Crystal  Space group  System  Functional  Remark  Result  measured
Zn3S2Se  P3m1  -  rSCAN  -  mean electron effective mass 0.18 m_e  -
CdMg₂S₄Zn  Pm  +1.5% (010) biaxial strain  PBEsol  -  mean electron effective mass 0.19 m_e  -
Al3NPAs  P3m1  -1.5% uniaxial strain along [0001]  MACE-MPA-0 (machine-learned potential)  -  energy relative to the unstrained cell 2.164 meV/atom; uniaxial stress, positive in tension -2.590 GPa  -
aphthitalite (K₃NaO₈S₂)  -  +2.4% (101̄0) biaxial strain  optB88-vdW  -  volume 14.9 Å³/atom  unstrained K3NaO8S2 (P-3m1): volume 14.59 Å³/atom (diffraction)
InN₅Sc₄  R3̄m  +1.6% (0001) biaxial strain  PBE  -  lattice constant a 3.283 Å; lattice constant c 38.99 Å; density 4.994 g/cm³; mean distance to the nearest neighbour 2.287 Å; shortest distance from In to its first shell of neighbours 2.346 Å; longest distance from In to its first shell of neighbours 2.346 Å  -
BCrMgO₄  Ccc2  -  PBE+U  -  volume 11.1 Å³/atom  -
Cl₂Mg  P4₂/mnm  -1% (001) biaxial strain  PBEsol  -  computed band gap 4.39 eV  unstrained Cl2Mg (R-3m): band gap 9.2 eV
ThB6  Pm-3m  +1.6% biaxial strain in the (001) plane  r2SCAN  -  volume 10.2 Å³/atom  unstrained ThB6 (Pm-3m): volume 9.94 Å³/atom (diffraction)
AlBNP  P3m1  -  HSE06@PBE  -  computed band gap 2.12 eV  -
MoSi₈Ti₂Zr  C222  -3.6% [001] uniaxial strain  PBE  -  density of states within about 0.4 eV of the Fermi level 0.362 states/eV per atom; energy relative to the unstrained cell 20.43 meV/atom; uniaxial stress, positive in tension -12.25 GPa  -
WSSe  -  sheet, +2.4% biaxial strain in its plane  HSE06@PBE  -  computed smallest direct gap 2.009 eV  -
SeTeV  -  nanosheet, in-plane uniaxial ε = +1.5%, ⊥ shortest lattice translation  PBEsol  -  net magnetic moment 0.30 μB/atom  -
B₄GaP₅  Cm  -  PET-OMAD-S (machine-learned potential)  -  lowest optical phonon at the zone centre (negative if imaginary) 116.0 cm⁻¹  -
cubic AsIn  F4̄3m  -1.2% (111) biaxial strain  GFN1-xTB (tight binding)  -  energy relative to the unstrained cell 1.914 meV/atom; mean in-plane stress, positive in tension -0.922 GPa  -
CsCl-type AuCs  Pm3̄m  +1.2% [001] uniaxial strain  SevenNet-l3i5+D3(BJ) (machine-learned potential)  without LO-TO splitting  highest zone-center phonon frequency 60 cm-1  -
AlGa₃Sb₄  P1  ordered, space group Cm, 42% unlike pairs  AM05  doubtful: it includes the strain energy of another functional's geometry  energy relative to the Pm order -0.107 meV/atom  -
Fe₂Ni  P3̄m1  -  revPBE  -  net magnetic moment 1.89 μB/atom  -
Ga₂S₃  R3̄c  +3.6% (0001) biaxial strain  PBEsol  -  energy relative to the unstrained cell 26.98 meV/atom; mean in-plane stress, positive in tension 6.356 GPa  -
ZrTiS2Se2  P3m1  -4.5% biaxial strain in the (0001) plane, other dimensions held  MACE-MPA-0+D3(BJ) (machine-learned potential)  -  lowest optical phonon at the zone centre (negative if imaginary) 34.05 cm⁻¹  -
GeZr2O6  C2  -  LDA  doubtful  hole mass (harmonic mean over directions) 3.469 m_e  -
Al₂BaHfO₆  P4/mmm  P = 5 GPa  PBEsol  -  mean electron effective mass 0.51 m_e  -
Co₅F₅NaO₃  Cm  -3% [010] uniaxial strain  PBE  not the ground state  largest spin moment on one atom 2.478 μB; energy relative to the unstrained cell 2.961 meV/atom; uniaxial stress, positive in tension -2.453 GPa  -
F₂HfMoO₄  Pmmm  -  PET-OMAD-S (machine-learned potential)  -  shear modulus (Hill average) 72.31 GPa; Young's modulus (Hill average) 186.9 GPa  -
hexagonal close-packed Lu  -  -  PW91  -  volume 28.8 Å³/atom  volume 29.69 Å³/atom (diffraction)